Ba3Sn2O7 (I4/mmm, no. 139) was studied in r²SCAN, where its density equals 6.81 g/cm3, its formation energy with respect to competing phases equals -1 meV/atom and its cohesive energy (E_coh) equals 5.23 eV/atom.
the (010) Ba3Ga2O6 surface (P21/c, no. 14) was studied in r²SCAN, where its γ_surf equals 0.6 J/m2.
Within r2SCAN+rVV10, Na2CuAs (Cmcm, no. 63) is found to have an average volume per atom of 20 Å^3/atom.
Within band alignment in DD-RSH-CAM (as a correction to r2SCAN), the (001) surface of Ba3In2O6 (I4/mmm) (against: water) is found to have a conduction-band margin for HER at pH 7 from DD-RSH-CAM of 1.55 eV, an E(O₂/H₂O) − E_VBM at pH 7 from DD-RSH-CAM of 0.37 eV and a lower of the DD-RSH-CAM driving forces for HER and OER at pH 7 of 0.37 eV.
Ba2PbB6O12 (R-3c, no. 167) was studied in r2SCAN+rVV10, where its density equals 4.48 g/cm3, its formation energy with respect to competing phases equals 28 meV/atom and its cohesive energy (E_coh) equals 6.50 eV/atom.
Within r²SCAN, the (10-12) ZnMoN2 surface (P63mc, no. 186) is found to have a γ_surf of 2.2 J/m2.
Within r2SCAN+U, Na2CoGeO4 (Pmn21, no. 31) is found to have an average volume per atom of 13 Å^3/atom. Experimentally, Na2CoGeO4 (Pc) has a volume of 13.38 Å³/atom (diffraction).
Within r2SCAN+D4, Tm3N2 (R-3m, no. 166) (remark: 4f moments left out; the magnetic order is undecided) is found to have a magnetization M of 0.0 μB/atom.
The (12-31) surface of Ti3Se3S (P63/m) was studied in r²SCAN, where its work function φ equals 4.6 eV.
Sc2MoO6 (P321) was studied in r2SCAN+U, where its average volume per atom equals 12 Å^3/atom.
BaAl2Te4 (P4/nbm, no. 125) was studied in the study of doping limits (r2SCAN+rVV10, against HSE06's band edges), where its depth of the n-type pinning level below the bottom of the conduction band equals -0.13 eV, its p-type doping limit relative to the valence band maximum equals 0.11 eV and its larger of the n-type and p-type doping limits equals 0.11 eV.
An interstitial F atom in Ge3SiO8 (P3221, no. 154) was studied in r2SCAN, against HSE06's band edges, where its donor energy level below the bottom of the conduction band equals 4.42 eV, its acceptor ionization energy equals 2.12 eV and its distance of the deepest charge transition level from the closer band edge equals 2.12 eV.